We ran r2SCAN on MgCa2Ge2 [P4/mbm] and found that its ΔHf is -0.61 eV/atom.

We ran r2SCAN+rVV10 on PtCs2H4 [P42/mnm] and found that its theoretical Eg is 3.54 eV.

When IF5 [I4] is calculated with vdW-DF-cx, the volume per atom is 17.0 Å³ per atom. Experimentally, IF5 (C2/c) has a volume of 15.91 Å³/atom (diffraction).

When PaTc [Pm-3m] is calculated with PBE, the volume per atom is 20.3 Å³ per atom.

We ran r2SCAN on Ru2TiSi2 [I4/mmm] (remark: the magnetic order is undecided) and found that its magnetization M is 0.14 μB/atom.

We ran r2SCAN+rVV10 on CsCeO2F [P4/mmm] and found that its volume per atom is 18.4 Å³ per atom.

When NbPSe (011) [Immm] is calculated with r2SCAN+rVV10, the surface energy is 0.62 J m⁻².

We ran r2SCAN+rVV10 on Cd2Ir4B3 [Pmm2] and found that its ΔHf is -0.22 eV/atom.